Computed values

When Cd8S7Se in Pmm2 is calculated with HLE16, the calculated largest eigenvalue gap in the neighborhood of the Fermi level is 2.357 eV and the calculated HOMO-LUMO gap is 2.357 eV.
When InAl3AsSb3 in Amm2 is calculated with RS-DDH, the calculated largest eigenvalue gap in the neighborhood of the Fermi level is 0.873 eV and the calculated HOMO-LUMO gap is 0.873 eV.
When Se incorporated on the O sublattice (site 5 of 8) in ScAlNb2O8 in Cm (1 of 32 replaced) is calculated with DD-r2SCANH, the calculated largest eigenvalue gap in the neighborhood of the Fermi level is 3.677 eV and the calculated HOMO-LUMO gap is 3.677 eV.
When CdZn5S3Se3 in R3 is calculated with DD-RSH-CAM, the calculated largest eigenvalue gap in the neighborhood of the Fermi level is 2.843 eV and the calculated HOMO-LUMO gap is 2.843 eV.
Experiment gives MgZnO2 (alloy, P63mc) a band gap of 4.5 eV (film). We ran DFT-HSE06 on neutral antisite Mg on the Zn sublattice (site 1 of 2) in MgZnO2 in P-42_1m (32-atom host supercell) and found that its calculated largest eigenvalue gap in the neighborhood of the Fermi level is 3.698 eV and its calculated HOMO-LUMO gap is 3.698 eV.
When F incorporated on the O sublattice (next to 2 Ge) in YAlGeO5 in Pbam (1 of 20 replaced) is calculated with DFT-HSE06, the calculated largest eigenvalue gap in the neighborhood of the Fermi level is 3.926 eV, the calculated HOMO-LUMO gap is 0.642 eV, the total magnetic moment per cell is 1 μ_B and the highest spin magnetic moment among all atomic sites is 0.147 μ_B.
When Cl incorporated on the Te sublattice (site 2 of 2) in Zn5STe4 in Cm (1 of 12 replaced) is calculated with r2SCAN+rVV10, the calculated largest eigenvalue gap in the neighborhood of the Fermi level is 1.478 eV and the calculated HOMO-LUMO gap is 0.000 eV.
When H4CdCN2OCl2 in P-1 is calculated with PBEsol+D3(BJ), the calculated largest eigenvalue gap in the neighborhood of the Fermi level is 3.268 eV and the calculated HOMO-LUMO gap is 3.268 eV.